## cupric oxide (CuO) in P6$_{2}$22, #180
r2SCAN+U results
largest local moment: 0.61 Bohr magnetons
saturation magnetization: 0.00 T
ferromagnetic stabilization energy relative to the lowest competing magnetic order: -68 meV per magnetic atom
measured: CuO (monoclinic tenorite, AF1 collinear AFM phase, C2/c): ordered moment 0.68 μB (for Cu, neutron diffraction)

## LuY$_{3}$Cu$_{4}$Ge$_{2}$Si$_{2}$ in Cmcm, #63
r2SCAN+rVV10 results
incompressibility: 103 GPa

## NbZnAlSi in P4/nmm, #129
DFT-r2SCAN results
average volume per atom: 15.0 Å3/atom

## Ca$_{6}$MnBi$_{3}$N$_{2}$(001) surface in I4/mmm, #139
r2SCAN+rVV10 results
WF: 4.10 eV

## La$_{3}$MoAs$_{5}$ in P2$_{1}$/c, #14
r2SCAN+rVV10 results
magnetization M: 0.00 Bohr magnetons per atom

## SrSnO in P4/nmm, #129
DFT-r2SCAN results
enthalpy of formation: -1.50 eV per atom

## NaCaY$_{2}$Mn$_{2}$Zr$_{2}$O$_{12}$ in Cc, #9
DFT-r2SCAN results
density ρ: 5.13 g/cc
formation energy with respect to competing phases: 61 meV atom⁻¹
atomisation energy per atom: 6.29 eV per atom

## Li$_{5}$CoO$_{4}$ in P2/c, #13
DFT-r2SCAN results
magnetization M: 0.00 Bohr magnetons per atom